| compound | symmetry | case | functional | remark | result | expt. |
|---|---|---|---|---|---|---|
| fcc silver | - | - | GGA-PBEsol | - | volume 16.6 Å^3/atom | volume = 17.05 Å³/atom (293 K, diffraction) |
| ordered Ga0.25Al0.75N | P3m1, trigonal | uniaxial [0001] strain of +1.6% | GGA-PBEsol | - | strain energy 2.794 meV per atom; longitudinal stress in uniaxial tension (+) or compression (−) 5.376 GPa | - |
| CuGaO2 | P63/mmc | on the lattice of CuInO2 | PET-OMAD-S (machine-learned potential) | without LO-TO splitting | highest-frequency Γ mode without LO–TO splitting 586 cm⁻¹ | unstrained CuGaO2 (rhombohedral delafossite, R-3m): highest zone-centre phonon = 729 cm⁻¹ (Raman spectroscopy) |
| ordered Y3Sc0.5Al0.5N4 | C2/m, monoclinic | +1% (001) biaxial strain | GGA-PBEsol | - | unit-cell parameter a 22.05 Å; b 3.373 Å; c lattice constant 5.780 Å; density 5.565 g/cm3; average nearest-neighbor distance ⟨dNN⟩ 2.349 Å; minimum distance from N to its nearest neighbors 2.257 Å | - |
| CaZrTa2O8 | C2, monoclinic | - | MACE-MPA-0 (machine-learned potential) | without LO-TO splitting | highest-frequency Γ mode without LO–TO splitting 791 cm⁻¹ | - |
| HfSi3O8 | P2/m, monoclinic | - | GGA-PBEsol | - | calculated direct band gap 1.759 eV | - |
| 4H-silicon carbide | - | P63mc symmetry prior to optimization | r²SCAN | doubtful: it includes the strain energy of another functional's geometry | relative energy E_rel (reference: P3m1 structure) -0.57 meV per atom | - |
| TiWN | P31m | +1.2% biaxial strain in the (0001) plane | r²SCAN | - | calculated bandgap energy 0.00 eV | - |
| ordered W0.5Mo0.5VO4 | Cmmm, orthorhombic | - | PET-OMat-S (machine-learned potential) | doubtful: it relaxed to a cell whose proportions differ from the given one's by over 8% | wavenumber of the lowest-lying optical phonon at the Brillouin zone centre (negative if imaginary) 133.1 cm⁻¹ | - |
| VF2 (vanadium(II) fluoride) | P4_2/mnm, tetragonal | - | PBE+U | without LO-TO splitting | highest-frequency Γ mode without LO–TO splitting 459 cm⁻¹ | - |
| MgMo4Al | C2/m, monoclinic | +2.4% (001) biaxial strain | r²SCAN | - | d_max from Mg to its first coordination shell 3.335 Å; lattice strain perpendicular to the (001) planes -2.197 % | - |
| rock-salt zirconium nitride | Fm-3m, cubic | ε = +2.25% along [001], all other strain components zero | AM05 | - | calculated bandgap energy 0.00 eV | unstrained ZrN (Fm-3m): band gap = 0 eV (a metal, no gap) |
| MgCoBO4 | Ccc2, orthorhombic | - | PBE+U | - | net magnetization 0.00 μB per atom | - |
| PbRuO3S | Amm2 | - | GGA-PBEsol | - | N(E) within ~0.2 eV of EF 0.713 states/eV per atom; spin polarization near the Fermi level -6.41 %; maximum spin magnetic moment on a single atom 0.742 Bohr magnetons | - |
| Sr4Fe6SeO16 | Fmm2 | - | PBE+U | - | net magnetization 0.00 μB per atom | - |
| Hf2ZrTi3N6 | Cm, monoclinic | - | MACE-MPA-0 (machine-learned potential) | without LO-TO splitting | highest-frequency Γ mode without LO–TO splitting 609 cm⁻¹ | - |
| TiMoCN | Cm, monoclinic | -2.4% (001) biaxial strain | SevenNet-0 (machine-learned potential) | - | volume 10.7 Å^3/atom | - |
| KLuS2 (potassium lutetium sulfide) | R-3m, rhombohedral | - | GGA-PBEsol | - | enthalpy of formation -1.88 eV per atom | - |
| NbMo | Cmmm, orthorhombic | -1.5% (100) biaxial strain | r²SCAN | doubtful: differences from other cells or methods may come from unequal k-meshes, smearings or other settings; without LO-TO splitting | highest-frequency Γ mode without LO–TO splitting 259 cm⁻¹ | - |
| CSiO4 | F-43m, cubic | - | r²SCAN | doubtful | orientationally averaged effective hole mass (harmonic average) 1.417 m_0 | - |
| InP (indium phosphide) | P6_3mc, hexagonal | lattice fixed to that of InAs | AM05 | - | bulk modulus 35 GPa | unstrained InP (F-43m): bulk modulus = 71 GPa (from measured elastic constants) |
| Y2NiAlO6 | R-3, rhombohedral | -2% (0001) biaxial strain | GGA-PBEsol | - | net magnetization 0.10 μB per atom | - |
| silver subfluoride (Ag2F) | P-3m1, trigonal | - | GGA-PBE | - | unit-cell parameter a 3.045 Å; c lattice constant 5.779 Å; density 8.400 g/cm3; average nearest-neighbor distance ⟨dNN⟩ 2.502 Å | a = 2.977, c = 5.688 Å (20 K, neutron powder diffraction), density = 8.57 g/cm³ |
| TaWN2 | Pmm2, orthorhombic | - | vdW-DF2 | without LO-TO splitting | highest-frequency Γ mode without LO–TO splitting 558 cm⁻¹ | - |